Computed values

3R-MoS2 (R3m, #160), free-standing 2D crystal, 2-layer by PBE+D3(BJ) (remark: doubtful) => ionization potential 5.35 eV [lab value: MoS2 (2H monolayer, P63/mmc): ionisation energy 6.02 eV (monolayer, UPS)]